DFT results

InAlPAs (P3m1) was studied in HSE06 hybrid DFT, where its unit-cell parameter a equals 4.071 Å, its unit-cell parameter c equals 6.736 Å, its mass per unit volume equals 4.255 g/cm^3, its ⟨dNN⟩ equals 2.477 Å, its shortest bond length from As to its first coordination sphere equals 2.452 Å and its largest As–ligand distance in the first coordination shell equals 2.568 Å.
C9H9NO2 (P-1) (+2.4% biaxial strain in the (001) plane) was studied in HSE06+D3, where its unit-cell parameter a equals 7.473 Å, its cell length b equals 8.317 Å, its unit-cell parameter c equals 8.148 Å, its mass per unit volume equals 1.402 g/cm^3, its ⟨dNN⟩ equals 1.132 Å and its shortest bond length from N to its first coordination sphere equals 1.010 Å.
Within DFT (PBEsol), Mn3IrRhTe8 (Cm) (under 4 GPa) is found to have a unit-cell parameter a of 12.07 Å, a cell length b of 7.409 Å, a unit-cell parameter c of 6.313 Å, a mass per unit volume of 8.986 g/cm^3, a ⟨dNN⟩ of 2.594 Å and an average Te-site bond length (first coordination sphere) of 2.641 Å.
AgZn2GaO4 (Fmm2) was studied in r2SCAN meta-GGA, where its unit-cell parameter a equals 6.856 Å, its cell length b equals 6.860 Å, its unit-cell parameter c equals 8.610 Å, its mass per unit volume equals 6.107 g/cm^3 and its ⟨dNN⟩ equals 1.947 Å.
Within r2SCAN meta-GGA, WFe3Si2 (P4/mmm) (under 12 GPa) is found to have a unit-cell parameter a of 2.685 Å, a unit-cell parameter c of 8.875 Å, a mass per unit volume of 10.58 g/cm^3, a ⟨dNN⟩ of 2.355 Å, a shortest bond length from W to its first coordination sphere of 2.596 Å and a largest W–ligand distance in the first coordination shell of 2.685 Å.
CrPd4Au3 (I4/mmm) (treated as non-magnetic) was studied in DFT (PBEsol), where its unit-cell parameter a equals 3.933 Å, its unit-cell parameter c equals 15.55 Å, its mass per unit volume equals 14.75 g/cm^3 and its ⟨dNN⟩ equals 2.712 Å.
SnPtO4 (P2/m) was studied in DFT (PBEsol), where its unit-cell parameter a equals 4.598 Å, its cell length b equals 3.203 Å, its unit-cell parameter c equals 4.674 Å, its mass per unit volume equals 9.114 g/cm^3, its ⟨dNN⟩ equals 2.010 Å and its conventional unit cell angle β equals 90.48 °.
SrPdF6 (R-3) was studied in HSE06 hybrid DFT, where its unit-cell parameter a equals 5.548 Å, its unit-cell parameter c equals 15.03 Å, its mass per unit volume equals 3.830 g/cm^3 and its ⟨dNN⟩ equals 1.969 Å.
Sr2Ca2Bi2Se (I4/mmm) (at 2 GPa) was studied in r2SCAN meta-GGA, where its unit-cell parameter a equals 5.272 Å, its unit-cell parameter c equals 17.22 Å, its mass per unit volume equals 5.219 g/cm^3, its ⟨dNN⟩ equals 2.948 Å, its shortest bond length from Sr to its first coordination sphere equals 3.056 Å and its largest Sr–ligand distance in the first coordination shell equals 3.307 Å.
MgTi4N5 (Immm) was studied in r2SCAN meta-GGA, where its unit-cell parameter a equals 3.001 Å, its cell length b equals 4.225 Å, its unit-cell parameter c equals 15.01 Å, its mass per unit volume equals 4.986 g/cm^3 and its ⟨dNN⟩ equals 2.108 Å.
Pb2S3 (P21/c) (at 0.5 GPa) was studied in r2SCAN meta-GGA, where its unit-cell parameter a equals 8.932 Å, its cell length b equals 6.607 Å, its unit-cell parameter c equals 9.519 Å, its mass per unit volume equals 6.613 g/cm^3, its ⟨dNN⟩ equals 2.658 Å and its shortest bond length from S to its first coordination sphere equals 2.602 Å.
TaNbW2Co8 (P3m1) (uniaxial strain ε = -3% along [1-100]) was studied in r2SCAN meta-GGA, where its unit-cell parameter a equals 4.580 Å, its unit-cell parameter c equals 7.694 Å, its mass per unit volume equals 12.97 g/cm^3, its ⟨dNN⟩ equals 2.407 Å, its shortest bond length from Ta to its first coordination sphere equals 2.631 Å and its largest Ta–ligand distance in the first coordination shell equals 2.893 Å.
Mo2Co3Al (Cmmm) (under 6 GPa) was studied in r2SCAN meta-GGA, where its unit-cell parameter a equals 4.167 Å, its cell length b equals 12.90 Å, its unit-cell parameter c equals 2.682 Å, its mass per unit volume equals 9.113 g/cm^3, its ⟨dNN⟩ equals 2.406 Å and its shortest bond length from Al to its first coordination sphere equals 2.309 Å.
Experimentally, BaAlBO3F2 (P63/m) at ambient pressure has a = 4.882, c = 9.398 Å (diffraction). BaAlBO3F2 (P63/m) (under 8 GPa) was studied in HSE06 hybrid DFT, where its unit-cell parameter a equals 4.795 Å, its unit-cell parameter c equals 8.984 Å, its mass per unit volume equals 4.847 g/cm^3, its ⟨dNN⟩ equals 1.709 Å, its shortest bond length from Ba to its first coordination sphere equals 2.801 Å and its largest Ba–ligand distance in the first coordination shell equals 2.807 Å.
Measurements on unstrained Bi2O3 (β, P-421c) find a = 7.743, c = 5.631 Å. Measurements on unstrained Bi2O3 (β, tetragonal, P-421c) find a density of 9.14 g/cm³. Within r2SCAN meta-GGA, β-Bi2O3 ((001) plane strained biaxially by +1%) is found to have a unit-cell parameter a of 7.930 Å, a unit-cell parameter c of 5.607 Å, a mass per unit volume of 8.779 g/cm^3, a ⟨dNN⟩ of 2.123 Å, a shortest bond length from O to its first coordination sphere of 2.120 Å and a largest O–ligand distance in the first coordination shell of 2.367 Å.
When H3PO4 (P21/c) at ambient pressure is measured, the density is 2 g/cm³ (flotation). Within HSE06+D3, H3PO4 (Cm) (under 4 GPa) is found to have a unit-cell parameter a of 5.459 Å, a cell length b of 6.130 Å, a unit-cell parameter c of 4.455 Å, a mass per unit volume of 2.518 g/cm^3, a ⟨dNN⟩ of 1.104 Å and a shortest bond length from H to its first coordination sphere of 0.974 Å.